DFT results

Crystal, Symmetry, Case, Theory, Remark, Calculated minimum vertical band gap [eV], expt.
Sc₂GaN₃, P3̄m1, -2.25% biaxial strain in the (0001) plane, GW (G0W0@PBE), -, 2.874, -
Cu₂BaO₂, I4₁/amd, -, PBE, -, 1.315, -
platinous oxide, P4₂/mmc, on the lattice of PdO, HSE06, -, 0.889, -
indium monophosphide, -, +1% biaxial strain in the (001) plane, PBE, -, 0.572, "unstrained InP (cubic (-43m), F-43m): band gap = 1.35 eV"
PbSnBr₄, R3̄m, -, HSE06, -, 3.019, -
ScGaN₂, P3m1, -, GW (G0W0@LDA), -, 3.305, -
HfZr3S8, Pm, -, HSE06@PBE, -, 2.097, -
delta-gallium monoselenide, P6₃mc, -, PBE+D3, -, 0.795, "GaSe (P63mc): band gap = 2.3 eV (film, 3 layers, 77 K, scanning tunnelling spectroscopy)"
MgZnO₂, P3m1, -, PBEsol, -, 1.645, "MgZnO2 (alloy, P63mc): band gap = 4.5 eV (film)"
Zn₂SSe, P3m1, -1.2% biaxial strain in the (0001) plane, LDA, -, 1.433, -
CsPbF3, Pm-3m, on the lattice of CsCaF3, PBE, -, 1.973, -
CdZn₃S₂Se₂, Cmm2, +2.4% biaxial strain in the (100) plane, HSE06, -, 1.977, -
Ge2SnN4, R3m, -, HSE06, -, 2.278, -
tin(IV) oxide, Fd3̄m, -, r2SCAN, -, 2.051, SnO2 (P42/mnm): band gap = 3.5 eV (n-type electrode)
CuGaCl₄, Cmmm, -, r²SCAN+D4, -, 0.384, -
B-Ta2O5, C2/c, -, HSE06@PBE, -, 5.102, "Ta2O5 (Amm2): band gap = 4.0 eV (powder, diffuse reflectance)"
Zn₈S₇Se, P3m1, +0.75% biaxial strain in the (0001) plane, PBE, -, 1.490, -
tetragonal hafnium(IV) oxide, -, at 4 GPa, PBE0@PBE, -, 7.304, HfO2 (phase not stated) at ambient pressure: smallest direct gap = 5.9 eV
lithium indate, R3̄m, "+1.5% uniaxial strain along [0001], other dimensions held", HSE06@PBE, -, 3.926, -
Mo₂S₃Se, -, "2D slab, +2.4% biaxial strain in its plane", r2SCAN, -, 1.454, -
PbSe, Cmcm, at 3 GPa, HSE06@PBE, "doubtful: the k-points may have missed a band edge, or a crossing of bands", 1.070, "PbSe (rocksalt, Fm-3m) at ambient pressure: smallest direct gap = 0.29 eV (300 K, direct)"
ZnTe, F-43m, -, revPBE+D3(BJ), -, 1.499, band gap = 2.26 eV (298 K)
CdHgZnS₃, P3m1, -3.6% biaxial strain in the (0001) plane, GW (G0W0@PBE), -, 0.931, -
Hf2Se3Te, -, "sheet, +2.4% biaxial strain in its plane", LDA (VWN), doubtful: the gap is so narrow that the bands may be crossed or inverted, 0.190, -
Ga₃AlSe₆, Cm, -, r2SCAN, -, 1.050, -
SnSSe, Cm, -, GLLB-SC, -, 1.676, -
rock-salt LiBr, Fm-3m, -, GW (G0W0@PBE), -, 7.172, band gap = 7.6 eV
CdI2-type hafnium(IV) sulfide, -, -, GLLB-SC, -, 2.757, -
scandium sesquitelluride, -, 2D slab, PBE, -, 1.103, -
CaBiS₂F, P4/nmm, -, HSE06@PBE, -, 1.160, -
AsTaO₄, Pnna, -, RPBE, -, 2.825, -
In₄Te₂SeS, P3m1, -, LDA, doubtful: the gap is so narrow that the bands may be crossed or inverted, 0.098, -